{"formula": "potassium trihydrogen selenite", "sg": "Pbcn, #60", "xc": "revPBE+D3", "ΔE_f [eV per atom]": -1.03, "experiment": "formation enthalpy -1329.1 kJ/mol (polycrystal, 298.15 K, solution calorimetry)"}
{"formula": "szomolnokite (FeSO4·H2O)", "sg": "C2/c", "xc": "PBE+D3", "remark": "D3 may have made this false", "G (polycrystalline average) [GPa]": 24.9, "aggregate Young's modulus [GPa]": 64.2, "isotropic Poisson ratio ν": 0.290, "single-crystal elastic constant C11 [GPa]": 123, "single-crystal elastic constant C12 [GPa]": 57.6, "single-crystal elastic constant C13 [GPa]": 31.7}
{"formula": "zincochromite (zinc chromite)", "xc": "vdW-DF3-opt2", "computed minimum vertical gap between the valence and conduction bands [eV]": 1.58}
{"formula": "chalcopyrite copper aluminum sulfide", "case": "on the r2SCAN structure", "xc": "an optimally tuned hybrid with spin-orbit coupling", "computed bandgap [eV]": 3.53, "experiment": "band gap 3.45 eV"}
{"formula": "La₅Si₃", "sg": "I4/mcm, #140", "xc": "PET-OMATPES (a learned potential that was trained on r²SCAN), at its own relaxed structure and not DFT's", "V/N [A^3/atom]": 28.4, "experiment": "volume 28.05 Å³/atom (diffraction)"}
{"formula": "niobium mononitride", "sg": "Fm3̄m, #225", "xc": "HSEsol", "lattice parameter a [Å]": 4.356, "experiment": "a = 4.388 Å (fcc)"}
{"formula": "bcc potassium metal", "xc": "revPBE", "G (polycrystalline average) [GPa]": 1.13, "aggregate Young's modulus [GPa]": 3.03, "isotropic Poisson ratio ν": 0.339, "single-crystal elastic constant C11 [GPa]": 3.6, "single-crystal elastic constant C12 [GPa]": 2.9, "single-crystal elastic constant C13 [GPa]": 2.9, "experiment": "shear modulus 1.3 GPa (bcc), Young's modulus 3.4 GPa, Poisson's ratio 0.35 (bcc, 298 K, annealed), C11 3.69 GPa (single crystal, 298 K), C12 3.14 GPa (cubic, single crystal, 295 K)"}
{"formula": "CsCl-type CsI", "sg": "Pm-3m", "xc": "r²SCANh", "single-crystal elastic constant C33 [GPa]": 23.8, "single-crystal elastic constant C44 [GPa]": 6.3, "single-crystal elastic constant C66 [GPa]": 6.3, "experiment": "C44 6.2 GPa (single crystal, 293 K, ultrasonic)"}
{"formula": "Tl2Hg3Se4", "sg": "C2/c", "xc": "MS2", "V/N [A^3/atom]": 27.9, "experiment": "volume 27.26 Å³/atom (293 K, diffraction)"}
{"formula": "zinc-blende ZnSe", "sg": "F-43m", "xc": "vdW-DF3-opt2", "V/N [A^3/atom]": 23.0, "experiment": "volume 22.55 Å³/atom (diffraction)"}
{"formula": "Pb4V2O4(Se2O5)(SeO3)4", "sg": "Fdd2", "xc": "HSE06, corrected for spin-orbit coupling", "computed minimum vertical gap between the valence and conduction bands [eV]": 3.74}
{"formula": "chalcopyrite LiInTe2", "sg": "I-42d", "case": "on the r2SCAN+rVV10 structure", "xc": "G0W0 from HSE06", "computed minimum vertical gap between the valence and conduction bands [eV]": 2.87, "experiment": "band gap 1.5 eV (tetragonal, direct)"}
{"formula": "EuCdGeSe₄", "sg": "Ama2, #40", "xc": "AM05", "remark": "in its own antiferromagnetic order", "net spin moment [μ_B/atom]": 0.00}
{"formula": "LaV₂Al₂₀", "sg": "Fd3̄m, #227", "xc": "vdW-DF3-opt2", "ΔE_f [eV per atom]": -0.22}
{"formula": "trinickel diborate", "sg": "Pnnm, #58", "xc": "HSE06", "lattice parameter a [Å]": 4.454, "cell length b [Å]": 5.409, "unit-cell parameter c [Å]": 8.312, "experiment": "a = 4.459, b = 5.396, c = 8.297 Å (diffraction, on the paper's own axes)"}
{"formula": "famatinite-type Cu₃SbSe₄", "xc": "revPBE+D3", "single-crystal elastic constant C33 [GPa]": 83.7, "single-crystal elastic constant C44 [GPa]": 28.1, "single-crystal elastic constant C66 [GPa]": 25.3}
{"formula": "cubic cesium trichlorostannate", "sg": "Pm3̄m, #221", "xc": "HSE06", "ΔE_f [eV per atom]": -1.50}
{"formula": "zinc-blende boron monophosphide", "sg": "F4̄3m, #216", "case": "on the r2SCAN structure", "xc": "PBE0", "computed bandgap [eV]": 2.64, "experiment": "band gap 2.0 eV (adamantine, 300 K)"}
{"formula": "wurtzite cadmium(II) sulfide", "xc": "BEEF-vdW", "lattice parameter a [Å]": 4.224, "unit-cell parameter c [Å]": 6.879, "experiment": "a = 4.16, c = 6.756 Å (wurtzite)"}
{"formula": "Li₂In₂GeSe₆", "sg": "Cc, #9", "xc": "PBE0", "ΔE_f [eV per atom]": -0.82}
{"formula": "rutile NiF2", "sg": "P42/mnm", "xc": "r²SCAN0", "lattice parameter a [Å]": 4.633, "unit-cell parameter c [Å]": 3.058, "experiment": "a = 4.651, c = 3.084 Å (diffraction)"}
{"formula": "Ru2VSi", "sg": "Fm-3m", "xc": "vdW-DF2", "ΔE_f [eV per atom]": -0.36}
{"formula": "phenacite-type germanium(IV) nitride", "xc": "revPBE+D3", "lattice parameter a [Å]": 8.075, "unit-cell parameter c [Å]": 3.096, "experiment": "a = 8.028, c = 3.077 Å (β)"}
{"formula": "marcasite iron ditelluride", "sg": "Pnnm, #58", "xc": "r²SCAN+rVV10", "ΔE_f [eV per atom]": -0.10, "experiment": "formation enthalpy -17.2 kcal/mol, or -0.249 eV/atom (298 K)"}
{"formula": "delta-hafnium mononitride", "xc": "BLYP", "longitudinal sound velocity [km/s]": 5.71, "transverse sound velocity [km/s]": 3.23, "Debye temperature θ_D [K]": 462, "experiment": "Debye temperature 421 K (B1, calorimetric, computed per mole of metal atoms, not per mole of all atoms, low-temperature specific heat)"}
{"formula": "Na₃Sn₂ClF₆", "sg": "R3̄c, #167", "xc": "BLYP", "ΔE_f [eV per atom]": -2.48}
{"formula": "lithium fluoride", "xc": "LAK", "remark": "without LO-TO splitting", "highest Γ-point phonon frequency [cm⁻¹]": 327, "experiment": "highest zone-centre phonon 305.2 cm⁻¹"}
{"formula": "Ni₂Mo₃O₈", "sg": "P6₃mc, #186", "xc": "PBEsol", "lattice parameter a [Å]": 5.721, "unit-cell parameter c [Å]": 9.681, "experiment": "a = 5.757, c = 9.88 Å (300 K, powder diffraction)"}
{"formula": "orthorhombic perovskite NaOsO₃", "xc": "HSEsol", "bulk modulus B_0 [GPa]": 176, "experiment": "bulk modulus 152 GPa (orthorhombic perovskite, synchrotron XRD compression to 41 GPa)"}
{"formula": "Rh₂VSn", "sg": "I4/mmm, #139", "xc": "AM05", "V/N [A^3/atom]": 14.7, "experiment": "volume 15.04 Å³/atom (diffraction)"}
{"formula": "CrCl2", "sg": "Pnnm", "xc": "r²SCANh", "lattice parameter a [Å]": 6.043, "cell length b [Å]": 6.706, "unit-cell parameter c [Å]": 3.462, "experiment": "a = 5.957, b = 6.621, c = 3.48 Å (diffraction, on the paper's own axes)"}
{"formula": "cadmium monoantimonide", "sg": "Pbca, #61", "xc": "r²SCANh", "lattice parameter a [Å]": 6.527, "cell length b [Å]": 8.314, "unit-cell parameter c [Å]": 8.617, "experiment": "a = 6.471, b = 8.253, c = 8.526 Å (quoted from Almin, on the paper's own axes)"}